Calculated properties

When trigonal LaIn2Ge2 (P-3m1) is calculated with MACE-MPA-0 (machine-learned potential), the C44 is 15.85 GPa, the polycrystalline Poisson's ratio ν (Hill average) is 0.346, the aggregate compressional wave velocity VP is 3.516 km s⁻¹, the polycrystalline shear wave velocity is 1.708 km s⁻¹ and the elastic-constant Debye temperature TD is 192.6 K. We ran MACE-MPA-0 (machine-learned potential) on rhombohedral CsAg2RhCl6 (R-3) and found that its C44 is 4.54 GPa, its polycrystalline Poisson's ratio ν (Hill average) is 0.339, its aggregate compressional wave velocity VP is 2.682 km s⁻¹, its polycrystalline shear wave velocity is 1.323 km s⁻¹ and its elastic-constant Debye temperature TD is 138.9 K. When tetragonal MgAc2O4 (I4/mmm) is calculated with MACE-MPA-0 (machine-learned potential), the C44 is 69.32 GPa, the polycrystalline Poisson's ratio ν (Hill average) is 0.254, the aggregate compressional wave velocity VP is 5.058 km s⁻¹, the polycrystalline shear wave velocity is 2.903 km s⁻¹ and the elastic-constant Debye temperature TD is 390.2 K. We ran DFT-PBEsol on tetragonal In2Ga5As7 (I-4m2) and found that its C44 is 46.43 GPa, its polycrystalline Poisson's ratio ν (Hill average) is 0.261, its empirically estimated Vickers hardness is 5.504 GPa, its aggregate compressional wave velocity VP is 4.564 km s⁻¹, its polycrystalline shear wave velocity is 2.595 km s⁻¹ and its elastic-constant Debye temperature TD is 297.1 K. We ran PET-MAD-S 1.6 (machine-learned potential) on rhombohedral LuTiN2 (R-3m) and found that its C44 is 177.1 GPa, its polycrystalline Poisson's ratio ν (Hill average) is 0.191, its aggregate compressional wave velocity VP is 6.837 km s⁻¹, its polycrystalline shear wave velocity is 4.226 km s⁻¹ and its elastic-constant Debye temperature TD is 620.1 K. When Ga2GeS (I-42d) is calculated with MACE-MPA-0 (machine-learned potential), the C44 is 27.42 GPa, the polycrystalline Poisson's ratio ν (Hill average) is 0.324, the aggregate compressional wave velocity VP is 4.446 km s⁻¹, the polycrystalline shear wave velocity is 2.268 km s⁻¹ and the elastic-constant Debye temperature TD is 266.9 K. We ran SevenNet-l3i5 (machine-learned potential) on tetragonal CaAl2Te4 (P4/nbm) and found that its C44 is 15.50 GPa, its polycrystalline Poisson's ratio ν (Hill average) is 0.300, its aggregate compressional wave velocity VP is 3.092 km s⁻¹, its polycrystalline shear wave velocity is 1.653 km s⁻¹ and its elastic-constant Debye temperature TD is 172.8 K. We ran MACE-MPA-0 (machine-learned potential) on Li2BaSe2 (I4/mmm) and found that its C44 is 17.65 GPa, its polycrystalline Poisson's ratio ν (Hill average) is 0.261, its aggregate compressional wave velocity VP is 4.019 km s⁻¹, its polycrystalline shear wave velocity is 2.285 km s⁻¹ and its elastic-constant Debye temperature TD is 264.1 K. We ran MACE-MPA-0 (machine-learned potential) on trigonal Ge4Sn2SeTe5 (P3m1) and found that its C44 is 12.09 GPa, its polycrystalline Poisson's ratio ν (Hill average) is 0.304, its aggregate compressional wave velocity VP is 2.785 km s⁻¹, its polycrystalline shear wave velocity is 1.478 km s⁻¹ and its elastic-constant Debye temperature TD is 159.5 K. We ran PET-MAD-S 1.6 (machine-learned potential) on tetragonal AgCu2AsTe4 (I-42m) and found that its C44 is 22.54 GPa, its polycrystalline Poisson's ratio ν (Hill average) is 0.343, its aggregate compressional wave velocity VP is 3.436 km s⁻¹, its polycrystalline shear wave velocity is 1.680 km s⁻¹ and its elastic-constant Debye temperature TD is 184.7 K. We ran MACE-MPA-0 (machine-learned potential) on AgCuAl2O4 (P-6m2) and found that its C44 is 35.14 GPa and its polycrystalline Poisson's ratio ν (Hill average) is 0.308. We ran PET-OMat-S (machine-learned potential) on C7Ge4Si (P3m1) (remark: doubtful: the cell is unstable against strain in DFT) and found that its C44 is 4.38 GPa and its polycrystalline Poisson's ratio ν (Hill average) is 0.342. We ran SevenNet-0 (machine-learned potential) on hexagonal Nb4CuGaC2 (P-6m2) and found that its C44 is 62.47 GPa, its polycrystalline Poisson's ratio ν (Hill average) is 0.344, its aggregate compressional wave velocity VP is 5.359 km s⁻¹, its polycrystalline shear wave velocity is 2.615 km s⁻¹ and its elastic-constant Debye temperature TD is 359.1 K. When trigonal Nb2Ru (P-3m1) is calculated with PET-OMAD-S (machine-learned potential), the C44 is 87.15 GPa, the polycrystalline Poisson's ratio ν (Hill average) is 0.339, the aggregate compressional wave velocity VP is 5.621 km s⁻¹, the polycrystalline shear wave velocity is 2.772 km s⁻¹ and the elastic-constant Debye temperature TD is 367.6 K. We ran PET-OMat-S (machine-learned potential) on tetragonal Ca2IrInN (P4/mmm) and found that its C44 is 44.38 GPa, its polycrystalline Poisson's ratio ν (Hill average) is 0.302, its aggregate compressional wave velocity VP is 4.263 km s⁻¹, its polycrystalline shear wave velocity is 2.268 km s⁻¹ and its elastic-constant Debye temperature TD is 275.8 K. When tetragonal Ca2Sn2AsP (P4mm) is calculated with PET-MAD-S 1.6 (machine-learned potential), the C44 is 22.29 GPa, the polycrystalline Poisson's ratio ν (Hill average) is 0.237, the aggregate compressional wave velocity VP is 4.373 km s⁻¹, the polycrystalline shear wave velocity is 2.567 km s⁻¹ and the elastic-constant Debye temperature TD is 284.7 K. When tetragonal CsCoO2 (P4/nmm) is calculated with DFT-PBEsol (remark: not the ground state; doubtful: it relaxed to a cell whose proportions differ from the given one's by over 8%), the C44 is 15.13 GPa, the largest on-site spin moment is 2.627 μB and the polycrystalline Poisson's ratio ν (Hill average) is 0.316. Experiment gives CsCoO2 (Cmce) an ordered moment of 2.628 μB (for Co, 300 K, neutron powder diffraction). We ran PET-MAD-S 1.6 (machine-learned potential) on rhombohedral In3AlAs3Sb (R3m) and found that its C44 is 22.53 GPa, its polycrystalline Poisson's ratio ν (Hill average) is 0.303, its empirically estimated Vickers hardness is 3.710 GPa, its aggregate compressional wave velocity VP is 4.080 km s⁻¹, its polycrystalline shear wave velocity is 2.168 km s⁻¹ and its elastic-constant Debye temperature TD is 236.1 K. When cubic LiZrPdIn (F-43m) is calculated with DFT-PBEsol, the C44 is 91.36 GPa, the polycrystalline Poisson's ratio ν (Hill average) is 0.268, the aggregate compressional wave velocity VP is 5.073 km s⁻¹, the polycrystalline shear wave velocity is 2.857 km s⁻¹ and the elastic-constant Debye temperature TD is 369.4 K. We ran DFT-PBEsol on rhombohedral NaFeS3 (R-3) and found that its C44 is 6.48 GPa, its polycrystalline Poisson's ratio ν (Hill average) is 0.382, its aggregate compressional wave velocity VP is 4.161 km s⁻¹, its polycrystalline shear wave velocity is 1.818 km s⁻¹ and its elastic-constant Debye temperature TD is 230.8 K. We ran PET-MAD-S 1.6 (machine-learned potential) on tetragonal LuAgF4 (P4/mmm) and found that its C44 is 29.51 GPa, its polycrystalline Poisson's ratio ν (Hill average) is 0.305, its aggregate compressional wave velocity VP is 4.552 km s⁻¹, its polycrystalline shear wave velocity is 2.409 km s⁻¹ and its elastic-constant Debye temperature TD is 335.5 K. We ran SevenNet-l3i5 (machine-learned potential) on Ba3Hf2PbO9 (P-3m1) and found that its C44 is 82.48 GPa, its polycrystalline Poisson's ratio ν (Hill average) is 0.259, its aggregate compressional wave velocity VP is 5.552 km s⁻¹, its polycrystalline shear wave velocity is 3.167 km s⁻¹ and its elastic-constant Debye temperature TD is 422.1 K. When CoPd2In2 (P3m1) is calculated with PET-OMat-S (machine-learned potential), the C44 is 34.79 GPa, the polycrystalline Poisson's ratio ν (Hill average) is 0.389, the aggregate compressional wave velocity VP is 3.811 km s⁻¹, the polycrystalline shear wave velocity is 1.623 km s⁻¹ and the elastic-constant Debye temperature TD is 207.2 K. When hexagonal TiNiSb (P6_3mc) is calculated with PET-OMat-S (machine-learned potential), the C44 is 60.38 GPa, the polycrystalline Poisson's ratio ν (Hill average) is 0.291, the aggregate compressional wave velocity VP is 5.022 km s⁻¹, the polycrystalline shear wave velocity is 2.725 km s⁻¹ and the elastic-constant Debye temperature TD is 354.4 K. When rhombohedral Sn3Si7 (R3m) is calculated with DFT-r2SCAN, the C44 is 43.05 GPa, the polycrystalline Poisson's ratio ν (Hill average) is 0.231, the empirically estimated Vickers hardness is 7.244 GPa, the aggregate compressional wave velocity VP is 6.017 km s⁻¹, the polycrystalline shear wave velocity is 3.560 km s⁻¹ and the elastic-constant Debye temperature TD is 405.6 K. When zinc blende MnN is calculated with DFT-PBEsol, the C44 is 12.28 GPa, the polycrystalline Poisson's ratio ν (Hill average) is 0.465, the aggregate compressional wave velocity VP is 7.281 km s⁻¹, the polycrystalline shear wave velocity is 1.875 km s⁻¹ and the elastic-constant Debye temperature TD is 303.0 K. We ran DFT-PBEsol on tetragonal In5P3Sb2 (I-4m2) and found that its C44 is 32.75 GPa, its polycrystalline Poisson's ratio ν (Hill average) is 0.300, its empirically estimated Vickers hardness is 3.849 GPa, its aggregate compressional wave velocity VP is 4.122 km s⁻¹, its polycrystalline shear wave velocity is 2.204 km s⁻¹ and its elastic-constant Debye temperature TD is 239.1 K. We ran SevenNet-l3i5 (machine-learned potential) on hexagonal HfCuGa (P-6m2) and found that its C44 is 43.01 GPa, its polycrystalline Poisson's ratio ν (Hill average) is 0.375, its aggregate compressional wave velocity VP is 4.122 km s⁻¹, its polycrystalline shear wave velocity is 1.841 km s⁻¹ and its elastic-constant Debye temperature TD is 243.4 K. When CsNaMg2As2 (P4mm) is calculated with PET-OMat-S (machine-learned potential), the C44 is 4.98 GPa, the polycrystalline Poisson's ratio ν (Hill average) is 0.268, the aggregate compressional wave velocity VP is 3.222 km s⁻¹, the polycrystalline shear wave velocity is 1.814 km s⁻¹ and the elastic-constant Debye temperature TD is 193.8 K. When rhombohedral AuInS2 (R-3m) is calculated with MACE-MPA-0 (machine-learned potential), the C44 is 10.22 GPa, the polycrystalline Poisson's ratio ν (Hill average) is 0.378, the aggregate compressional wave velocity VP is 3.682 km s⁻¹, the polycrystalline shear wave velocity is 1.631 km s⁻¹ and the elastic-constant Debye temperature TD is 188.0 K. When Li3NbTe4 (P-43m) is calculated with DFT-PBEsol, the C44 is 1.05 GPa and the polycrystalline Poisson's ratio ν (Hill average) is 0.329. When tetragonal KAlO3 (P4mm) is calculated with SevenNet-0 (machine-learned potential) (remark: doubtful: the cell is unstable against strain in DFT), the C44 is 14.80 GPa, the polycrystalline Poisson's ratio ν (Hill average) is 0.385, the aggregate compressional wave velocity VP is 5.382 km s⁻¹, the polycrystalline shear wave velocity is 2.324 km s⁻¹ and the elastic-constant Debye temperature TD is 319.4 K.